Simulation summary

Al2 As2 In1 P1 in Imm2, at a pressure of 2 GPa; r2SCAN (remark: without LO-TO splitting); highest optical phonon frequency at Γ 446 cm⁻¹
cubic BaFeO₃; HSE06 (remark: without LO-TO splitting); highest optical phonon frequency at Γ 449 cm⁻¹
B1 Ca1 Cu3 in P4mm; HSE06 (remark: without LO-TO splitting); highest optical phonon frequency at Γ 507 cm⁻¹
Cr7 V1 in I4/mmm; HSE06 (remark: without LO-TO splitting); highest optical phonon frequency at Γ 386 cm⁻¹
Rb1 S1 Se1 Y1 in R3m; PET-OMAD-S+D3(BJ) (machine-learned potential) (remark: without LO-TO splitting); highest optical phonon frequency at Γ 261 cm⁻¹
Mg1 Ti5 in P-6m2, at a pressure of 5 GPa; HSE06 (remark: without LO-TO splitting); highest optical phonon frequency at Γ 308 cm⁻¹
Ge2 N1 Y4 in I4/mmm; PBEsol (remark: without LO-TO splitting); highest optical phonon frequency at Γ 500 cm⁻¹
Cl1 Lu1 Se1 in F-43m; PBEsol (remark: without LO-TO splitting); highest optical phonon frequency at Γ 187 cm⁻¹
Pb4STe3 in C2/m, +0.75% uniaxial strain along [010]; PBEsol (remark: without LO-TO splitting); highest optical phonon frequency at Γ 157 cm⁻¹
Cu3 In3 Pd2 in P-62m; r2SCAN (remark: without LO-TO splitting); highest optical phonon frequency at Γ 195 cm⁻¹
Co2 P2 Zr1 in P-3m1, under uniaxial strain of +2% in the [11-20] direction; HSE06 (remark: without LO-TO splitting); highest optical phonon frequency at Γ 425 cm⁻¹
Ga in R-3m, at a pressure of 1 GPa; HSE06 (remark: without LO-TO splitting); highest optical phonon frequency at Γ 288 cm⁻¹; vs measured: Ga (Cmce) at ambient pressure: highest zone-centre phonon 246 cm⁻¹ (Raman scattering)